DFT results

When MgGeN2 [No. 160] (uniaxial [0001] strain of -0.5%) is calculated with r2SCAN50, the calculated E_g (direct) is 4.689 eV, the E_strained − E_unstrained is 0.343 meV per atom and the tension-positive uniaxial stress is -1.680 GPa. When MgGeN2 (Pna21) is measured, the band gap is 4.28 eV (film, optical transmittance).
When MgHgTe2 [C2/m] is calculated with SG4, the atomic volume is 27.8 A^3/atom.
When BiInBa [No. 156] is calculated with LDA, the hole effective mass m_h* harmonically averaged over directions is 0.235 m_e.
We ran HSE06 on SrPtZn2 [R-3m] and found that its DOS within ~0.2 eV of E_F is 0.420 states/eV per atom and its mean carrier speed at the Fermi energy is 6.868 10⁵ m/s.
When InHfN2 [No. 123] is calculated with LDA, the atomic volume is 11.9 A^3/atom.
We ran HSE06 on AuZr2Y [No. 99] and found that its atomic volume is 23.8 A^3/atom.
We ran vdW-DF-cx on MoWNbSi6 [No. 42] (remark: doubtful: it includes the strain energy of another functional's geometry) and found that its formation energy per atom is -0.47 eV per atom.
When SnSi2 [No. 10] is calculated with r2SCAN, the atomic volume is 24.6 A^3/atom.
When W5Ru3 [P-4m2] is calculated with HSE06 (remark: doubtful), the DOS within ~0.2 eV of E_F is 0.676 states/eV per atom.
We ran r2SCAN on SnRu [No. 221] (remark: without LO-TO splitting) and found that its highest Γ-point phonon frequency is 163 cm-1.
When Sn2Cd3S3Se2 [No. 160] (under 2 GPa pressure) is calculated with PET-OMAD-S (machine-learned potential) (remark: without LO-TO splitting), the highest Γ-point phonon frequency is 242 cm-1.
We ran HSE06 on Al2Ga2AsSb3 [No. 156] (remark: without LO-TO splitting) and found that its highest Γ-point phonon frequency is 338 cm-1.
When PdIn [P6/mmm] is calculated with PET-OMat-S (machine-learned potential) (remark: without LO-TO splitting), the highest Γ-point phonon frequency is 214 cm-1.
When BiIn2Ni4Ti4Sb [No. 82] is calculated with PET-OMat-S (machine-learned potential), the formation energy per atom is -0.38 eV per atom.
We ran optB88-vdW on Co4MoTa [No. 216] and found that its formation energy per atom is -0.11 eV per atom.
We ran PBEsol on Pd2CuSn2 [P-3m1] and found that its calculated VBM–CBM gap is 0.00 eV.
We ran evGW@r2SCAN on AlRbSe2 [No. 140] and found that its calculated VBM–CBM gap is 5.00 eV.
When CoRuZrSc [No. 99] ((100) plane strained biaxially by +1.2%) is calculated with PET-OMat-S (machine-learned potential), the frequency of the lowest Γ-point optical mode (negative values denote imaginary frequencies) is 116.8 cm-1.
We ran PBEsol on Sn2CdZnP3As [No. 1] ((001) plane strained biaxially by -1%) and found that its atomic volume is 24.1 A^3/atom.
We ran r2SCAN on MoLaN3 [No. 63] and found that its calculated VBM–CBM gap is 1.27 eV.
When MgCr2O5 [Cmcm] is calculated with r2SCAN+rVV10, the DOS within ~0.4 eV of E_F is 0.263 states/eV per atom, the spin polarisation near the Fermi level is 100 % and the maximum spin magnetic moment on a single atom is 1.682 μ_B.
We ran RPA@PBEsol on Al2Co2Ge [No. 164] (remark: doubtful: it includes the strain energy of another functional's geometry) and found that its formation energy per atom is -0.33 eV per atom.
We ran MACE-MPA-0 (machine-learned potential) on RbICl [No. 2] and found that its formation energy per atom is -1.45 eV per atom.
We ran HSE06 on Ni2Cl5F3 [No. 8] (cell parameters taken from Pd2Cl5F3) and found that its magnetization M is 0.20 Bohr magnetons per atom.